{"formula": "zinc-blende gallium nitride", "case": "-1.5% [111] uniaxial strain", "xc": "PBE", "lowest ω_opt(Γ) (< 0 if imaginary) [cm⁻¹]": 516.8, "average ε∞": 6.087, "experimental value": "unstrained GaN (zincblende, F-43m): electronic permittivity 5.3 (300 K)"}
{"formula": "hexagonal aluminum nitride", "sg": "P63/mmc", "xc": "r2SCAN+rVV10", "hole eff. mass (directional harmonic avg.) [m_e]": 1.957}
{"formula": "α-cristobalite SiO2", "sg": "P41212", "xc": "MACE-MPA-0+D3(BJ) (machine-learned potential)", "volume [Å3/atom]": 14, "experimental value": "volume 14.40 Å³/atom (338 K, diffraction)"}
{"formula": "trigonal ordered In0.5Al0.5N", "sg": "P3m1", "case": "+1% biaxial strain in (0001), no Poisson relaxation", "xc": "PBEsol", "mean nearest-neighbor separation [Å]": 1.964, "minimum first-shell coordination distance d_min of N [Å]": 1.874, "distance from nitrogen to the furthest atom in its first coordination sphere [Å]": 2.188}